DFT results

* SrSiN2 (P2_1/c): HSE06@PBE calculated direct band gap 4.405 eV; vs measured: band gap 4.2 eV (powder, diffuse reflectance)
* HfZrO4 (P21/m): PBE0@PBE calculated direct band gap 7.042 eV
* zinc monoselenide, (110) surface plane, 6.0 Å thick layer: HSE calculated direct band gap 3.061 eV; vs measured: bulk ZnSe (zincblende, F-43m): band gap 2.67 eV
* M'-yttrium orthotantalate (P2/c), (010) surface plane, 5.5 Å thick layer: GGA-PBEsol calculated direct band gap 4.606 eV; vs measured: bulk YTaO4 (C2/c): band gap 5.0 eV (transmittance)
* germanium monophosphide (C2/m), 2D form, 2 monolayers: PBE+D3(BJ) calculated direct band gap 0.973 eV; vs measured: bulk GeP (C2/m): band gap 0.9 eV
* indium mononitride, (11-20) surface plane, 5.4 Å thick layer: r2SCAN0 calculated direct band gap 2.052 eV; vs measured: bulk InN (wurtzite, P63mc): band gap 0.7 eV (298 K, approximate)
* aluminum orthotantalate (I4_1md), (110) surface plane, 6.9 Å thick layer: LDA calculated direct band gap 3.263 eV
* ZnCdSe2 (R3m), (11-20) surface plane, 8.3 Å thick layer: HSE06@PBE calculated direct band gap 2.473 eV; vs measured: bulk ZnCdSe2 (alloy, F-43m): band gap 2.1 eV (experimental value quoted from Adachi's 2009 compilation)
* NaLiCl2 (R-3m), (11-20) surface plane, 7.5 Å thick layer: HSE06@PBE calculated direct band gap 6.057 eV
* SnSi2O6 (C2/c): GGA-PBE calculated direct band gap 3.098 eV
* Zn2SSe (R3m), (11-20) surface, 7.8 Å film: TPSS calculated direct band gap 2.433 eV
* ZrSiC2 (P3m1): PBE0@PBE calculated direct band gap 2.003 eV
* Al4P2AsSb (R3m), (11-20) surface, 8.0 Å film: revPBE+D3(BJ) calculated direct band gap 1.212 eV
* rutile-type ZrO2 (P42/mnm): HSE calculated direct band gap 5.238 eV; vs measured: ZrO2 (monoclinic, P21/c): smallest direct gap 5.3 eV (electron energy loss spectroscopy)
* InAlN2 (R3m), (11-20) surface plane, 5.0 Å thick layer: HSE06@PBE calculated direct band gap 1.708 eV; vs measured: Al0.5In0.5N (alloy, wurtzite, P63mc): optical gap 2.56 eV (film, sputtered on sapphire, degenerate n-type 10^20-10^21 cm-3, Burstein-Moss shifted)
* GaAl2PAs2 (I-4m2), (100) surface plane, 8.0 Å thick layer: GGA-PBE calculated direct band gap 1.575 eV